DFT results

| formula | symmetry | system | method | remark | result | experiment |
|---|---|---|---|---|---|---|
| TaMoN2 | P-3m1 | (10-10) surface, 7.4 Å film | DFT-LDA | - | density of states within about 0.2 eV of the Fermi level 0.390 states/eV per atom | - |
| Pb3SnTe4 | R3m | Li dopant on a Sn site, 1/4 substitution | GGA-PBEsol | - | lattice constant a 9.008 Å; lattice constant c 11.03 Å; mean distance from the doped site to its 6 nearest neighbours 3.177 Å; change in volume per atom -1.128 % | - |
| ZnCdTe2(11-20) surface | R3m | slab thickness = 8.8 Å | PBEsol+D3(BJ) | doubtful: it includes the strain energy of another functional's geometry | surface energy 0.52 J/m² | - |
| lead sulfide | - | (001) surface slab, thickness ≈ 12 Å, Hg substituted for the outermost Pb | rVV10 | - | density of states within about 0.2 eV of the Fermi level 0.465 states/eV per atom | - |
| orthorhombic tridymite (silica) | C222_1 | - | PBE+D3 | doubtful: it includes the strain energy of another functional's geometry | formation energy -2.61 eV per atom | SiO2 (P3121): formation enthalpy = -910.9 kJ/mol (298 K, Kubaschewski thermochemical tables) |
| Ge3Sn(11-20) surface | P3m1 | 6.2-Å-thick slab passivated with hydrogen | r²SCAN | - | surface energy relative to the bulk and H2 molecules 0.321 J/m² | - |
| alpha-titanium tribromide | - | free-standing 2D crystal, 2-layer slab | DFT-LDA | - | magnetic moment 0.25 μB per atom | - |
| AlCuCoTi(110) surface | P4mm | slab thickness = 5.9 Å | SevenNet-0 (machine-learned potential) | - | surface energy 1.47 J/m² | - |
| In2TeSe | P3m1 | free-standing 2D crystal, 2-layer slab | r²SCAN+D3(BJ) | - | mean distance to the nearest neighbour 2.741 Å; height between the outermost atoms 13.89 Å; mean spacing of the layers 8.337 Å | - |
| Sb4Se3Te3 | - | sheet | SCAN | doubtful | ionization energy 5.07 eV | - |
| BiSb3S3Te3 | P1 | neutral Sb self-interstitial, cell size N_atoms = 30 | PBE+D3(BJ) | - | largest shift of a host atom 0.963 Å | - |
| Cu3Se2 | P-421m | (100) surface, 9.6 Å film | SevenNet-0 (machine-learned potential) | - | surface energy 0.78 J/m² | - |